compound & symmetry & system & functional & remark & result & measured \\
\hline
trigonal Sn$_{3}$NiPd$_{2}$La$_{3}$ & P31m & Sb substituting for Sn (Sb$_\text{Sn}$), 1 in 9 & r2SCAN+rVV10 & - & DOS within ~0.4 eV of E$_{F}$ 0.439 states/eV per atom & - \\
skutterudite RhP$_{3}$ & - & - & rMS-RPBEl & - & DOS within ~0.4 eV of E$_{F}$ 0.123 states/eV per atom & - \\
fct PtCo & - & - & r2SCAN+SOC & - & DOS within ~0.4 eV of E$_{F}$ 0.869 states/eV per atom; maximum local spin moment 2.137 Bohr magnetons; maximum magnitude of the site-projected orbital moment 0.103 Bohr magnetons & ordered moment = 1.7 μB (for Co, on a powder) \\
Sr2Pd3CuZn4 & P-4m2 & Au substituting for Zn (site 3 of 3), 25% Au & r2SCAN+D3(BJ)-ATM & - & DOS within ~0.4 eV of E$_{F}$ 0.324 states/eV per atom & - \\
AlB2-type PuB$_{2}$ & - & - & PBEsol & not the ground state & DOS within ~0.4 eV of E$_{F}$ 1.566 states/eV per atom; spin polarization near the Fermi level 65.82 %; maximum local spin moment 3.649 Bohr magnetons & - \\
triclinic Pt$_{3}$Hf$_{2}$Se$_{5}$Te$_{5}$ & P1 & neutral Li interstitial (Li$_\text{i}$), 30-atom cell & mTASK & - & DOS within ~0.4 eV of E$_{F}$ 0.311 states/eV per atom & - \\
tetragonal ordered Hf$_{0.2}$Zr$_{0.2}$Ti$_{0.6}$N & I4mm & - & HISS & - & DOS within ~0.4 eV of E$_{F}$ 0.327 states/eV per atom & - \\
delta-SnAu & - & Ir substituting for Sn (Ir$_\text{Sn}$), 1 in 16 & v2-sregTM & - & DOS within ~0.4 eV of E$_{F}$ 0.411 states/eV per atom & - \\
cubic ordered W$_{0.25}$Mo$_{0.75}$ & Pm$\bar{3}$n & neutral H interstitial (H$_\text{i}$), 32-atom cell & HSE06 & - & DOS within ~0.4 eV of E$_{F}$ 0.416 states/eV per atom & - \\
tetragonal Au$_{2}$CaSi$_{2}$ & I4/mmm & - & SOGGA & - & DOS within ~0.4 eV of E$_{F}$ 0.289 states/eV per atom & - \\
monoclinic CuScMg$_{2}$ & C2/m & - & PBEsol & - & DOS within ~0.4 eV of E$_{F}$ 0.676 states/eV per atom & - \\
monoclinic NiCoRh$_{2}$Sc$_{4}$ & C2/m & - & r2SCAN & - & DOS within ~0.4 eV of E$_{F}$ 0.565 states/eV per atom & - \\
L12 Al$_{3}$Ti & - & Pb substituting for Ti (Pb$_\text{Ti}$), 6.25% Pb & r2SCAN & - & DOS within ~0.4 eV of E$_{F}$ 0.512 states/eV per atom & - \\
Zr2TeSe & Pmc21 & - & r2SCAN & - & DOS within ~0.4 eV of E$_{F}$ 0.395 states/eV per atom; polycrystalline shear modulus in the Voigt-Reuss-Hill approximation 48.76 GPa; Hill Young's modulus E$_{H}$ 124.5 GPa; max. Γ phonon freq. (computed cell) 231.0 1/cm; Poisson's ratio (Voigt–Reuss–Hill average) 0.276; longitudinal sound speed in the polycrystalline material 4.732 km/s & - \\
orthorhombic Cu$_{5}$Ni & Amm2 & neutral Cu vacancy (V$_\text{Cu}$) (site 1 of 5), 36-atom cell & HLE17 & - & DOS within ~0.4 eV of E$_{F}$ 0.373 states/eV per atom & - \\
NbSn5 & Pmma & neutral Sn vacancy (8-fold site), 24-atom cell & r2SCAN & - & DOS within ~0.4 eV of E$_{F}$ 0.477 states/eV per atom & - \\